First-principles data

[r2SCAN] Ca2AlTaO6 (P21/c) (remark: of the electrons alone, at long wavelengths): refraction index = 2.00, optical anisotropy Δn = 0.0143
[r2SCAN] wolframite-type magnesium molybdate, geometry from r2SCAN plus rVV10 nonlocal correlation (remark: of the electrons alone, at long wavelengths): refraction index = 2.12, optical anisotropy Δn = 0.261; vs measured: MgMoO4 (C2/m): refractive index = 1.83 (powder, at 589 nm, middle principal value, grain immersion in white light)
[PBEsol+U] orthorhombic yttrium orthoferrite (Pnma, No. 62) (remark: of the electrons alone, at long wavelengths, on the crystal relaxed again in that): refraction index = 2.49, optical anisotropy Δn = 0.0765; vs measured: size of the birefringence = 0.034 (single crystal, n_a - n_b, light along c, wavelengths 1100-1800 nm; later compensator data somewhat smaller, polarization rotation spectrum)
[HSE06+D3] rock salt strontia (Fm-3m, No. 225) (remark: of the electrons alone, at long wavelengths): refraction index = 1.84, optical anisotropy Δn = 0.000; vs measured: refractive index = 1.87 (average index)
[r2SCAN with independent particles and r2SCAN's gap, at 589 nm] carobbiite (potassium fluoride), geometry: r2SCAN: refraction index = 1.43, optical anisotropy Δn = 0.000; vs measured: refractive index = 1.35 (cubic, at 589 nm)
[HSE06] CdCl2-type nickel dichloride (R-3m, No. 166), geometry: r2SCAN (remark: on the structure from r²SCAN, of the electrons alone, at long wavelengths): refraction index = 1.85, optical anisotropy Δn = 0.262
[LDA] 2H-tin(IV) sulfide (remark: of the electrons alone, at long wavelengths): refraction index = 2.99, optical anisotropy Δn = 0.262; vs measured: refractive index = 2.72 (CdI2 type, single crystal, at 2100 nm, in the basal plane, 300 K, reflectivity), size of the birefringence = 0.69 (CdI2 type, single crystal, at 690 nm)
[r2SCAN] wurtzite CdSe (P63mc), on the r2SCAN+rVV10 structure (remark: of the electrons alone, at long wavelengths): refraction index = 2.52, optical anisotropy Δn = 0.0166; vs measured: refractive index = 2.6 (300 K, near band gap, long-wavelength side), size of the birefringence = 0.0195 (single crystal, at 2600 nm)
[HSEsol] Cd1 Cu3 O12 Ti4 (Im-3, No. 204) (remark: of the electrons alone, at long wavelengths): refraction index = 2.46, optical anisotropy Δn = 0.000
[r2SCAN with independent particles and G0W0's gap, at long wavelengths] alpha-aluminium oxide (R-3c, No. 167), geometry: r2SCAN: refraction index = 1.66, optical anisotropy Δn = 0.00901; vs measured: refractive index = 1.769 (sapphire, at 589.3 nm, 293 K), size of the birefringence = 0.008 (corundum, single crystal, visible)
[r2SCAN+D3] monoclinic lanthanum orthophosphate (remark: of the electrons alone, at long wavelengths): refraction index = 1.83, optical anisotropy Δn = 0.0574; vs measured: refractive index = 1.785 (monazite, at 589 nm, least principal value)
[HSEsol] orthorhombic lanthanum gallate (Pnma, No. 62) (remark: of the electrons alone, at long wavelengths): refraction index = 2.09, optical anisotropy Δn = 0.0320
[HSE06] InI (Cmcm), on the r2SCAN+rVV10 structure (remark: on the structure from r²SCAN+rVV10, of the electrons alone, at long wavelengths): refraction index = 2.95, optical anisotropy Δn = 0.247
[PBEsol] orthorhombic perovskite neodymium scandate (remark: of the electrons alone, at long wavelengths): refraction index = 2.23, optical anisotropy Δn = 0.0615; vs measured: NdScO3 (Pnma): refractive index = 2.15 (film, ellipsometry at 400 nm)
[r2SCAN] rutile TiO2 (P42/mnm) (remark: of the electrons alone, at long wavelengths): refraction index = 2.64, optical anisotropy Δn = 0.230; vs measured: refractive index = 2.71 (rutile, average), size of the birefringence = 0.287 (rutile, at 589 nm)
[HSE06] CaGa2O4 (calcium gallate) (Pna2_1, No. 33) (remark: of the electrons alone, at long wavelengths): refraction index = 1.76, optical anisotropy Δn = 0.0398; vs measured: CaGa2O4 (phase not stated): refractive index = 1.778 (at 589 nm, greatest principal value)
[HSE06+D3] Nb1 O6 Sr2 Yb1 (P2_1/c, No. 14) (remark: of the electrons alone, at long wavelengths): refraction index = 2.02, optical anisotropy Δn = 0.00829
[HSE06] spinel CdCr2S4 (Fd-3m), on the r2SCAN+D4 structure (remark: on the structure from r²SCAN+D4, of the electrons alone, at long wavelengths): refraction index = 2.71, optical anisotropy Δn = 0.000; vs measured: refractive index = 2.84 (spinel, at 10000 nm, 298 K, ellipsometry)
[BLYP] ZrSiO4 (zirconium orthosilicate) (I4_1/amd, No. 141) (remark: of the electrons alone, at long wavelengths): refraction index = 2.03, optical anisotropy Δn = 0.0625; vs measured: refractive index = 1.95 (zircon, average value), size of the birefringence = 0.059 (zircon, at 589 nm)
[revPBE+D3] Bi3FeMo2O12 (bismuth iron molybdate) (C2/c, No. 15) (remark: D3 may have made this false; of the electrons alone, at long wavelengths): refraction index = 2.50, optical anisotropy Δn = 0.174
[HSE06+D3] wurtzite BeO (P63mc) (remark: of the electrons alone, at long wavelengths): refraction index = 1.71, optical anisotropy Δn = 0.0157; vs measured: refractive index = 1.719 (bromellite (wurtzite type), at 589 nm), size of the birefringence = 0.014 (single crystal)
[revPBE+D3] ilmenite cobalt metatitanate (remark: D3 may have made this false; of the electrons alone, at long wavelengths): refraction index = 3.47, optical anisotropy Δn = 0.843
[r2SCAN] α-BiB3O6 (C2) (remark: of the electrons alone, at long wavelengths): refraction index = 1.82, optical anisotropy Δn = 0.166; vs measured: refractive index = 1.7585 (single crystal, least principal value)
[r2SCAN] cubic barium fluoride, geometry from r2SCAN plus rVV10 nonlocal correlation (remark: of the electrons alone, at long wavelengths): refraction index = 1.51, optical anisotropy Δn = 0.000; vs measured: refractive index = 1.475 (cubic, at 589 nm)
[PBE+U] orthorhombic erbium orthoferrite (remark: of the electrons alone, at long wavelengths): refraction index = 2.50, optical anisotropy Δn = 0.0832
[B3LYP] clinopyroxene CaFeSi2O6 (remark: of the electrons alone, at long wavelengths): refraction index = 1.73, optical anisotropy Δn = 0.0283; vs measured: refractive index = 1.73 (hedenbergite (clinopyroxene), at 589 nm, anisotropic crystal), size of the birefringence = 0.025 (hedenbergite, single crystal, at 589 nm, natural mineral, gamma minus alpha)
[r2SCAN with independent particles and HSE06's gap, at 589 nm] cubic zinc(II) sulfide, geometry: r2SCAN: refraction index = 2.37, optical anisotropy Δn = 0.000; vs measured: refractive index = 2.4 (cubic, at 632 nm, 298 K); ZnS (wurtzite, P63mc): size of the birefringence = 0.004 (single crystal, at 1400 nm)
[r2SCAN with independent particles and r2SCAN's gap] chalcopyrite copper gallium disulfide (I-42d, No. 122), geometry: r2SCAN (remark: at long wavelengths): refraction index = 2.77, optical anisotropy Δn = 0.0170; vs measured: refractive index = 2.67 (chalcopyrite), size of the birefringence = 0.0057 (ne < no)
[r2SCAN with independent particles and HSE06's gap, at 589 nm] Gd2CuO4 (gadolinium cuprate) (I4/mmm, No. 139), geometry: r2SCAN: refraction index = 2.41, optical anisotropy Δn = 0.600
[r2SCAN+rVV10 with independent particles and G0W0's gap, at 589 nm] B2 thallous chloride, geometry from r2SCAN plus rVV10 nonlocal correlation: refraction index = 2.25, optical anisotropy Δn = 0.000; vs measured: refractive index = 2.162 (long-wavelength limit, n infinity)
[r2SCAN+rVV10 with independent particles and G0W0's gap, at long wavelengths] fluorite-type strontium chloride, geometry from r2SCAN plus rVV10 nonlocal correlation: refraction index = 1.62, optical anisotropy Δn = 0.000; vs measured: refractive index = 1.65 (at 589 nm)
[r2SCAN] seligmannite PbCuAsS3 (remark: of the electrons alone, at long wavelengths): refraction index = 2.90, optical anisotropy Δn = 0.0901